DFT results

1. Li4InVO6 in Cm, monoclinic, +1% biaxial strain in the (001) plane: PBE0 theoretical E_g^dir 4.905 eV
2. ordered Ga0.5Al0.5As0.5Sb0.5 in R3m, rhombohedral, +1.5% uniaxial strain along [0001], other dimensions held: DFT (PBE) (remark: doubtful: the gap is so narrow that the bands may be crossed or inverted) theoretical E_g^dir 0.116 eV
3. MgNb2O6 in P42/mnm, tetragonal: DFT (PBEsol) theoretical E_g^dir 2.274 eV; vs measured: MgNb2O6 (Pbcn): optical gap = 4.2 eV (single crystal, 15 K, optical absorption edge)
4. ordered In0.25Al0.75P0.5As0.5 in Pmm2, orthorhombic, +1.5% biaxial strain in the (010) plane: PBE0@PBE theoretical E_g^dir 2.704 eV
5. rock-salt BaSe in Fm-3m, cubic: GW (G₀W₀@PBE) theoretical E_g^dir 3.311 eV; vs measured: smallest direct gap = 3.66 eV (NaCl type, single crystal, 2 K, direct gap at X point)
6. HfSnGe3SiN8 in Pm: HSE06@PBE theoretical E_g^dir 2.627 eV
7. ordered GaTe0.25Se0.75 in P-3m1, trigonal, +2.25% shear strain between [11-20] and [0001]: r²SCAN+D3(BJ) theoretical E_g^dir 1.082 eV
8. LuInGaAlO6 in Cm, monoclinic, +2.4% uniaxial strain along [010], other dimensions held: DFT (PBE) theoretical E_g^dir 2.214 eV
9. Cs6OBr4 in R-3c, rhombohedral, -2.25% biaxial strain in the (10-10) plane, other dimensions held: DFT (PBEsol) theoretical E_g^dir 2.054 eV
10. ordered Sn0.625Ge0.375O in P4mm, tetragonal, P4mm order with 33% unlike pairs: vdW-DF-cx theoretical E_g^dir 0.810 eV
11. ScYAl2N4 in P2/m, monoclinic: mBJ theoretical E_g^dir 1.658 eV
12. AuCuCl2 in R3m, at 1.5 GPa: PBE+D3(BJ) theoretical E_g^dir 0.296 eV